| formula | symmetry | case | method | remark | result | experiment |
|---|---|---|---|---|---|---|
| fcc Co | - | - | GGA-PBE | - | volume per atom 11 Å3/atom | volume 11.17 Å³/atom (diffraction) |
| AgGaTe2 | I-42d | - | GGA-PBE | - | crystallographic density D$_x$ 5.678 g/cm³; average nearest-neighbor distance 2.711 angstrom; cell parameter a 6.406 angstrom; lattice parameter c 12.34 angstrom; average nearest-neighbor distance at the 4-coordinate Te site 2.741 angstrom | density 5.96 g/cm³ (chalcopyrite), a = 6.301, c = 11.96 Å (chalcopyrite, 298 K) |
| SiGe | P6$_3$/mmc | - | DFT-LDA | - | bulk modulus B$_0$ 86 GPa | - |
| Eu$_2$STe | P4/mmm | - | CHGNet 0.3.0 (machine-learned potential) | - | volume per atom 31 Å3/atom | - |
| Nb$_2$TaCN$_2$ | C2/m | at 12 gigapascals | GGA-PBEsol | - | volume per atom 10 Å3/atom | - |
| BeGeN$_2$ | P$\bar{6}$m2 | - | PBE+D3(BJ) | - | calculated band gap 0.0 eV | BeGeN2 (Pmc21): band gap 4.9 eV (powder, diffuse reflectance) |
| AgPd$_3$ | I4/mmm | - | GGA-PBEsol | - | lowest optical phonon frequency at Γ (imaginary shown as negative) 138.1 cm^-1 | - |
| SnNiRhMn | F$\bar{4}$3m | at 15 gigapascals | CHGNet 0.3.0 (machine-learned potential) | - | volume per atom 14 Å3/atom | - |
| GaSe | - | sheet | PBE+D4 | - | formation energy from the elements -0.5 eV/atom | - |
| Au$_2$K$_3$Rb$_3$O$_2$ | P$\bar{4}$m2 | uniaxial strain ε = +1.2% along [110] | revPBE+D3(BJ) | - | calculated band gap 0.3 eV | - |
| Cu$_4$SeTe$_3$ | P$\bar{6}$m2 | - | AM05 | doubtful: it includes the strain energy of another functional's geometry | formation energy from the elements 0.0 eV/atom | - |
| TiZr2TaSi4 | Pmm2 | - | GGA-PBE | - | volume per atom 17 Å3/atom | - |
| Zn$_3$Mg$_2$O$_5$ | Imm2 | - | GGA-PBEsol | - | first-shell O bond distance (max.) 1.984 angstrom | - |
| AuCu2 | P-3m1 | -3% uniaxial strain along [0001], other dimensions held | DFT-LDA | - | lowest optical phonon frequency at Γ (imaginary shown as negative) 89.78 cm^-1 | - |
| Sb$_2$Se | P4/nmm | - | PBE+D3(BJ) | - | volume per atom 25 Å3/atom | - |
| InSbSTe2 | R3m | on the lattice of BiSbSTe2 | PBE+D3(BJ) | - | average nearest-neighbor distance 2.887 angstrom; average nearest-neighbor distance at the 3-coordinate In site 2.680 angstrom | - |
| Zn$_2$SeTe | P3m1 | - | Stillinger-Weber (force field) | - | bulk modulus B$_0$ 78 GPa | - |
| NiIrSi | F$\bar{4}$3m | - | GGA-PBEsol | - | volume per atom 14 Å3/atom | - |
| GaInP$_2$ | P3m1 | - | GW (G0W0 from PBE) | - | calculated band gap 1.4 eV | GaInP2 (phase not stated): band gap 1.8 eV |
| WMoS4 | - | sheet, -1.5% uniaxial strain along a shortest lattice vector | GGA-PBE | - | cell parameter a 3.138 angstrom; unit-cell edge length b 5.537 angstrom; average nearest-neighbor distance 2.408 angstrom; vertical distance between the top and bottom atoms 3.146 angstrom; distance from molybdenum to the closest atom in its first coordination shell 2.406 angstrom; first-shell Mo bond distance (max.) 2.425 angstrom | - |
| Ge$_3$Sn | P3m1 | - | PW91 | - | electronic DOS in a window of about ±0.2 eV centered on the Fermi energy 0.172 states/eV per atom | - |
| TiSiC$_2$ | P6$_3$mc | - | TPSS | doubtful: it includes the strain energy of another functional's geometry | formation energy from the elements -0.2 eV/atom | - |
| Hf2ZrSiO8 | I-4m2 | - | LAK | - | hole conductivity effective mass (directional harmonic mean) 2.996 m_e | - |
| ZrPbTe$_3$ | P4mm | - | GGA-PBE | - | crystallographic density D$_x$ 5.774 g/cm³; average nearest-neighbor distance 2.861 angstrom; cell parameter a 5.540 angstrom; lattice parameter c 6.383 angstrom; average first-shell bond length around the Te site 2.859 angstrom | - |